Computed values

Calculations on Ba₂MnScS₅ (space group Cmc2₁) with r2SCAN+rVV10 yield a VB1–VB2 splitting in the spin channel of the VBM of 0.00 eV.
Calculations on HfVN (space group P4/nmm) with DFT-r2SCAN yield a real part of the dielectric function at 633 nm of 4.3 and an imaginary permittivity ε″ at 633 nm of 12.
With DFT-r2SCAN, we obtain for MoMnIr₆ (space group P4/mmm) a shortest Ir–Ir bond length of 2.70 Å, a minimum Mo–Ir interatomic distance of 2.71 Å and a minimum Mn–Ir interatomic distance of 2.72 Å.
With r2SCAN+rVV10, we obtain for CsCa2Cl5 (space group Immm) an enthalpy of formation of -2.7 eV/atom.
With r2SCAN+rVV10 shifted to the HSE06 gap, we obtain for C₈H₆O₄ (space group P-1) a refractive index in the long-wavelength limit of 1.82, an ε_inf of 3.30, an index of refraction at 589 nm of 1.89, a long-wavelength birefringence of 0.565, a Δn at 589 nm of 0.678 and a V-number of 13.
With DFT-r2SCAN, we obtain for Mg₂CuIn₈ (space group P4/mmm) a 400–700 nm absorption cross section per volume of a sphere in water in the small-particle limit of 4.5 μm²/μm³ and a 700–1350 nm absorption cross section per volume of a sphere in water in the small-particle limit of 1.3 μm²/μm³.
With DFT-r2SCAN, we obtain for Au₈ZnGa₂ (space group P-1) an elastic constant C45 of -3.9 GPa, an elastic constant C46 of -5.9 GPa and an elastic constant C56 of -1.6 GPa.
With DFT-r2SCAN, we obtain for CaPtNpO₆ (space group P-31c) an occupation n_2p per O atom of 4.7 and a normalized first moment of the occupied O 2p projected density of states about the VBM of -3.04 eV.
Calculations on K₂HgO₂ (space group I4/mmm) with DFT-r2SCAN yield an average Bader volume of K of 20.0 Å³, an average Bader volume of Hg of 30.7 Å³ and an average Bader volume of O of 17.7 Å³.
With r2SCAN+rVV10, we obtain for Cu(C₄H₄N₂)(SCN) (space group P2₁) a bulk modulus of 20 GPa.
Calculations on TlCdPuBr6 (space group P-31c) with r2SCAN+U yield a width of the fully spin-polarized energy window below the VBM of 0.48 eV and an absolute difference between majority- and minority-spin CBM energies of 1.16 eV.
With r2SCAN+rVV10 shifted to the HSE06 gap, we obtain for C15H15Cl2N3O4 (space group P-1) a refractive index in the long-wavelength limit of 1.72, an ε_inf of 2.97, an index of refraction at 589 nm of 1.76, a long-wavelength birefringence of 0.335, a Δn at 589 nm of 0.374 and a V-number of 26.
Calculations on Bi2Ta6O19 (space group P63/mcm) with DFT-r2SCAN yield an enthalpy of formation of -2.7 eV/atom.
Calculations on CsAlP₂Se₄S₃ (space group C2) with r2SCAN+rVV10 shifted to the HSE06 gap yield a refractive index in the long-wavelength limit of 2.31, an ε_inf of 5.34, an index of refraction at 589 nm of 2.44, a long-wavelength birefringence of 0.177, a Δn at 589 nm of 0.241 and a V-number of 12.
Calculations on Na2BiSbO4 (space group C2) with r2SCAN shifted to the HSE06 gap yield a calculated E_onset − E_g of 0.28 eV, an energy at which direct absorption first reaches 10 per micrometre of 3.76 eV, an absorption coefficient at 589 nm from direct transitions of 0.46 per μm and a photovoltaic efficiency limit of a 0.5 μm film from direct optical transitions of 15.0 %.
With DFT-r2SCAN, we obtain for Sr₂Ag₃ZnGe₄ (space group P-4m2) a L* of 68, a color coordinate a* of 10, a CIELAB b* of -6 and a C*_ab of 12.
Calculations on RbPaSeS₂ (space group P4/mmm) with r2SCAN shifted to the HSE06 gap + SOC yield a refractive index in the long-wavelength limit of 2.68, an ε_inf of 7.16, an index of refraction at 589 nm of 2.88, a long-wavelength birefringence of 0.122, a Δn at 589 nm of 0.126 and an energy at which direct absorption first reaches 1 per micrometre of 1.55 eV.
Calculations on Sc8P3NSe4 (space group R-3m) with DFT-r2SCAN yield a bulk modulus of 101 GPa.
With DFT-r2SCAN, we obtain for RhSbO₄ (space group I4₁md) an average Bader volume of Rh of 11.8 Å³, an average Bader volume of Sb of 9.1 Å³ and an average Bader volume of O of 11.5 Å³.
Calculations on Dy(H₂PO₂)₃ (space group C2/m) with r2SCAN+rVV10 yield an average Bader charge of Dy of 2.35 e, an average Bader charge of H of -0.57 e, an average Bader charge of P of 3.44 e and an average Bader charge of O of -1.55 e.
Calculations on NbCl4F (space group P-1) with r2SCAN+rVV10 yield an electron DOS mass m_de of 7.9 m_e, a conduction-band effective DOS at 300 K of 5.6e+20 cm^-3, an energy separation between the two lowest conduction bands of 0.05 eV, an effective mass of a hole (m*_h) of 9.9 m_e, a m*_DOS,h of 13 m_e and a N_V (300 K) of 1.1e+21 cm^-3.
Calculations on delta-ATH with DFT-r2SCAN yield a conduction-band effective mass of 0.44 m_e.
With DFT-r2SCAN, we obtain for Dy5Mg24 (space group I-43m) an interband ε_2 at 0.5 eV of 129, an interband ε_2 at 0.75 eV of 79, an interband ε_2 at 1 eV of 42, an interband ε_2 at 1.25 eV of 34, an interband ε_2 at 1.5 eV of 29 and an interband ε_2 at 2 eV of 16.
With r2SCAN shifted to the HSE06 gap, we obtain for InGaF4 (space group C2/c) a refractive index in the long-wavelength limit of 1.85, an ε_inf of 3.42, an index of refraction at 589 nm of 1.93, a long-wavelength birefringence of 0.185, a Δn at 589 nm of 0.269 and a V-number of 13.
With DFT-HSE06, we obtain for Ca₃Co₂O₆ (space group C2/c) a magnitude of the largest Co magnetic moment within atomic spheres of 3.03 Bohr magnetons and a magnitude of the largest O magnetic moment within atomic spheres of 0.15 Bohr magnetons. As measured, Ca3Co2O6 (trigonal, R-3c) has an ordered moment of 5.25 μB (single crystal, for Co, magnetometry).
Calculations on Li₃PuO₄ (space group I4/mmm) with r2SCAN+U yield a largest sphere-integrated spin magnetisation of 2.68 Bohr magnetons.
Calculations on RbIO4 (space group I41/a) with DFT-r2SCAN yield a ratio of bulk to shear moduli (K/G) of 2.08, a longitudinal acoustic velocity of 3.05 km s⁻¹, a transverse sound velocity of 1.65 km s⁻¹, a mean sound speed of 1.84 km s⁻¹, a θ_Debye of 205 K and a minimum phonon thermal conductivity of 0.50 W m⁻¹ K⁻¹.
With r2SCAN+rVV10, we obtain for ordered Sn₀.₅Ge₀.₅Se (space group Pmn2₁) an occupation n_4p per Se atom of 4.4 and a normalized first moment of the occupied Se 4p projected density of states about the VBM of -3.17 eV.
Calculations on Rb₃BiPu₂O₉ (space group P3m1) with DFT-r2SCAN yield a magnetization M of 0.1 μB/atom.
With DFT-r2SCAN, we obtain for La₃ThPa₂N₆ (space group C2/m) an occupation n_2p per N atom of 3.8 and a centroid of the occupied N 2p PDOS (E_F = 0) of -3.47 eV.
With DFT-r2SCAN, we obtain for Pd₁₅AgSn₄ (space group P4/mmm) a L* of 85, a color coordinate a* of -2, a CIELAB b* of 4 and a C*_ab of 4.
Calculations on Rb₂NiPu₃O₁₂ (space group R-3m) with DFT-r2SCAN yield an average volume per atom of 17 A^3/atom.